Simulation summary

HSE06 hybrid DFT run on triclinic Co₃Cu₃Al₈ (space group P1̄), neutral antisite Cu on the Al sublattice (site 1 of 4), 28-atom cell, from the pure elements (remark: doubtful: it includes the strain energy of another functional's geometry) finished: defect formation enthalpy ΔHf = 1.35 eV
DFT-LDA run on tetragonal TiTaRu₄Al₂ (space group P4/mmm), neutral Al vacancy (site 2 of 2), 32-atom cell, from the pure elements (remark: doubtful: it includes the strain energy of another functional's geometry) finished: defect formation enthalpy ΔHf = 5.54 eV
r2SCAN meta-GGA run on hexagonal Gd2O2S (space group P-3m1), (11-20) surface, 7.6 Å film finished: magnetic moment per atom = 2.80 μB/atom
MS-B86bl run on tetragonal PdNi₄Cu₄ (space group I4/mmm), (110) face, 10.7 Å film (remark: doubtful: it includes the strain energy of another functional's geometry) finished: specific surface energy = 2.15 J m-2
DFT-LDA run on IrNiO₄, (001)-cut slab, about 10 Å thick (on the ordered crystal's own axes) finished: density of electronic states g(E) within roughly 0.2 eV on either side of the Fermi level = 0.728 states/eV per atom, max. atomic spin moment ms = 0.001 Bohr magnetons
HSE06 hybrid DFT run on monoclinic In₅N₂AsSb₂ (space group Cm), (010) face, 6.0 Å film (remark: doubtful: it includes the strain energy of another functional's geometry) finished: specific surface energy = 0.47 J m-2
r2SCAN meta-GGA run on SnSi5N8 (space group Pm), B substituting for Si (site 5 of 5), 1 in 10 finished: unit cell dimension a = 7.652 Å, lattice parameter b = 2.956 Å, cell length c = 7.729 Å, average distance from the impurity site to the 4 nearest atoms = 1.681 Å, change in average atomic volume = -2.470 %
PBEsol+D3 run on monoclinic BaCF (space group C2/m), (010) face, 10.8 Å film finished: VBM depth below vacuum = 3.69 eV
DFT (PBEsol) run on gray antimony (Sb), substitutional Al impurity, 1 in 32 finished: unit cell dimension a = 4.278 Å, cell length c = 11.13 Å, average distance from the impurity site to the 6 nearest atoms = 2.970 Å, change in average atomic volume = -1.185 %
r2SCAN+SOC run on YRuSi (space group P4/nmm), (100) surface, 6.2 Å film finished: calculated bandgap energy = 0.00 eV
r2SCAN meta-GGA run on rhombohedral PtCu₃ (space group R3̄m), Zn on the Cu site (site 2 of 4), 16.7% Zn finished: unit cell dimension a = 2.678 Å, cell length c = 49.97 Å, average distance from the impurity site to the 12 nearest atoms = 2.621 Å, change in average atomic volume = 1.682 %
HSE06 hybrid DFT run on stannite Cu₂HgSnS₄, Cd on the Hg site, 1 in 4 finished: calculated largest gap near EF = 0.815 eV, calculated gap between the highest occupied and lowest unoccupied levels = 0.815 eV; vs lab value: undoped Cu2HgSnS4 (I-42m): band gap = 0.83 eV (powder, UV/Vis/NIR diffuse reflectance)
SevenNet-l3i5 (machine-learned potential) run on cubic AgRh₅Se₈ (space group F4̄3m) finished: ΔEf = -0.38 eV/atom
LDA+U run on tetragonal MnTe (space group I4̄m2) finished: calculated largest gap near EF = 1.879 eV, calculated gap between the highest occupied and lowest unoccupied levels = 1.879 eV; vs lab value: MnTe (NiAs type, P63/mmc): optical gap = 1.3 eV (approximate value)
r2SCAN+D3(BJ) run on monoclinic Ba₂BiTaO₆, Ga on the Bi site, 1 in 4 finished: calculated largest gap near EF = 3.192 eV, calculated gap between the highest occupied and lowest unoccupied levels = 3.192 eV; vs lab value: Ba2BiTaO6 (R-3): band gap = 3.2 eV (film, 40 nm, optical absorption)
HSE06 hybrid DFT run on MgAg3ZnGa (space group P21/m), (100) surface, 14.8 Å film finished: WF = 4.07 eV
r2SCAN meta-GGA run on orthorhombic TiGeO₄ (space group Pmmm), N on the O site (next to 3 Ge), 6.25% N finished: total spin moment ms of the cell = 1 Bohr magnetons, max. atomic spin moment ms = 0.746 Bohr magnetons
HSE06 hybrid DFT run on cubic BaNiSb (space group P2₁3), (110) face, 9.7 Å film finished: calculated bandgap energy = 0.00 eV
MACE-MPA-0 (machine-learned potential) run on Tl2PtCl5Br (space group I4mm) finished: B0 = 8 GPa
HSE06 hybrid DFT run on triclinic CdGa₂Se₂Te₂ (space group P1), Pb on the Ga site (site 1 of 2), 10% Pb finished: calculated largest gap near EF = 0.841 eV, calculated gap between the highest occupied and lowest unoccupied levels = 0.684 eV, total spin moment ms of the cell = 1 Bohr magnetons, max. atomic spin moment ms = 0.150 Bohr magnetons
HISS run on monoclinic TaWS₃Se (space group Cm) finished: density of electronic states g(E) within roughly 0.4 eV on either side of the Fermi level = 0.313 states/eV per atom
TM run on tetragonal Ru₄PdSi₅ (space group P4/mmm) (remark: doubtful: it includes the strain energy of another functional's geometry) finished: ΔEf = -0.69 eV/atom
DFT (PBEsol) run on HfPdSi (space group P21/m) finished: volume per atom = 15.8 Å3/atom; vs lab value: HfPdSi (Pnma): volume = 16.05 Å³/atom (diffraction)
r2SCAN meta-GGA run on orthorhombic SrLa₂CuAg₅ (space group Amm2) finished: ΔEf = -0.25 eV/atom